PtPdSi2 (P21/m) by SevenNet-l3i5 (machine-learned potential) => V/N 15 A^3/atom
ZrHfPbBaO<sub>6</sub> (Pmmm) by DFT (PBEsol) => V/N 14 A^3/atom
Co<sub>2</sub>Si (I4/mmm) by PET-OMat-S (machine-learned potential) => V/N 11 A^3/atom [observed: Co2Si (Pnma): volume 10.89 Å³/atom (diffraction)]
SnHfS<sub>4</sub> (Cmmm), ε<sub>biax</sub> = -1.6% in the (001) plane by DFT (PBE) => V/N 23 A^3/atom
Ga<sub>3</sub>AlAg<sub>4</sub>O<sub>8</sub> (P-3m1) by MACE-MPA-0 (machine-learned potential) => V/N 12 A^3/atom
GaIn<sub>2</sub>As<sub>3</sub> (I-4m2) by MACE-MPA-0 (machine-learned potential) => V/N 28 A^3/atom
AlInO<sub>3</sub> (P6<sub>3</sub>/mmc), at 4.5 GPa by DFT (LDA) => V/N 10 A^3/atom
GeSiO4 (Cmmm), -1.5% biaxial strain in the (001) plane by PET-OMAD-S+D3(BJ) (machine-learned potential) => V/N 8 A^3/atom
In<sub>4</sub>TeSe<sub>2</sub>S (P3m1) by PBE+D3(BJ) => V/N 30 A^3/atom
Ga2NP (P3m1), -1.2% uniaxial strain along [0001] by DFT (PBEsol) => V/N 15 A^3/atom
Ba3CuVO6 (C2/c) by PBE+U => V/N 16 A^3/atom
AgLaOS (I-4m2) by DFT (PBE) => V/N 21 A^3/atom [observed: AgLaOS (P4/nmm): volume 18.74 Å³/atom (diffraction)]